Simulation summary

At the PBEsol level, BaCaPI [R3m, no. 160] shows a wavenumber of the lowest-lying optical phonon at the Brillouin zone centre (negative if imaginary) of 59.26 cm-1, a mean phonon thermal conductivity κph at a temperature of 300 K of 1.679 W/(m·K), a κL perpendicular to c at 300 K of 1.924 W/(m·K), a κph ∥ c at 300 K of 1.189 W/(m·K) and an orientation-averaged phonon thermal conductivity at 300 K for isotopically pure material of 1.683 W/(m·K).
At the r²SCAN+SOC level, ordered Ba0.5Ca1.5La [P4/mmm, no. 123] shows a volume per atom of 44.5 Å³ per atom.
According to PET-OMat-S (machine-learned potential), magnesium boronitride [P4/mmm, no. 123] (+2% equibiaxial strain in (001)) has a volume per atom of 11.2 Å³ per atom. Experimentally, unstrained Mg3BN3 (P63/mmc) has a volume of 12.46 Å³/atom (diffraction).
At the r2SCAN level, Na2BiOF5 [I4mm] shows a volume per atom of 16.7 Å³ per atom.
At the PBEsol level, ZnTl2SiP4 [I-42m, no. 121] shows a volume per atom of 22.5 Å³ per atom.
According to LDA, In5SnBiSb2Te [P1, no. 1] (remark: doubtful: it includes the strain energy of another functional's geometry) has a ΔEf of -0.08 eV/atom.
According to PBEsol, MgCd5Ir4Ag2 [I4/mmm, no. 139] has an electronic density of states near the Fermi level (within about 0.4 eV) of 0.549 states/eV per atom, a Voigt–Reuss–Hill shear modulus of 42.83 GPa, an E_VRH of 116.9 GPa, a highest Gamma-point phonon wavenumber of the calculated cell of 294.5 cm-1, a formation energy referenced to the P4/mmm phases of Mg3Ir2Ag and Cd3Ir2Ag of -9.402 meV atom⁻¹ and a Poisson's ratio (Hill) of 0.364.
According to r²SCAN+SOC, YMgRh2Ge2 [P-3m1, no. 164] has a ΔEf of -0.84 eV/atom.
According to vdW-DF-cx, Li2MgGa [Fm-3m] (remark: without LO-TO splitting) has a maximum zone-center phonon frequency (no LO-TO splitting) of 356 cm-1.
At the optPBE-vdW level, ZrPdGeSi [Pmn2_1, no. 31] shows an electronic density of states near the Fermi level (within about 0.2 eV) of 0.329 states/eV per atom.
At the r2SCAN level, Ga6PAs5 [P-4m2, no. 115] (remark: doubtful) shows a κph ∥ c at 300 K of 24.96 W/(m·K).
According to HSE06+D3(BJ), Sr2SnI6 [C2/m, no. 12] (+3% equibiaxial strain in (001)) has a computed VBM–CBM gap of 2.88 eV.
At the rVV10 level, tungstenite (tungsten disulphide) [P6_3/mmc, no. 194] shows a wavenumber of the lowest-lying optical phonon at the Brillouin zone centre (negative if imaginary) of 23.97 cm-1, a mean phonon thermal conductivity κph at a temperature of 300 K of 104.5 W/(m·K), a κL perpendicular to c at 300 K of 155.1 W/(m·K) and an orientation-averaged phonon thermal conductivity at 300 K for isotopically pure material of 139.8 W/(m·K). Measurements on it find a thermal conductivity of 53 W/(m K) (bilayer) and a thermal conductivity of 124 W/(m K) (in the basal plane, 295 K).
At the AM05 level, Ni2GaSi [P6_3/mmc, no. 194] (remark: doubtful: it includes the strain energy of another functional's geometry) shows a ΔEf of -0.41 eV/atom.
According to r2SCAN, Sr2Cu3AgTe4 [C222, no. 21] has a volume per atom of 25.4 Å³ per atom.
At the PET-OMAD-S+D3(BJ) (machine-learned potential) level, wurtzite boron monophosphide [P6_3mc, no. 186] (-1.6% uniaxial deformation along [0001]) shows an elastic strain energy of 3.768 meV atom⁻¹ and a uniaxial stress (+ tensile, − compressive) of -6.965 GPa.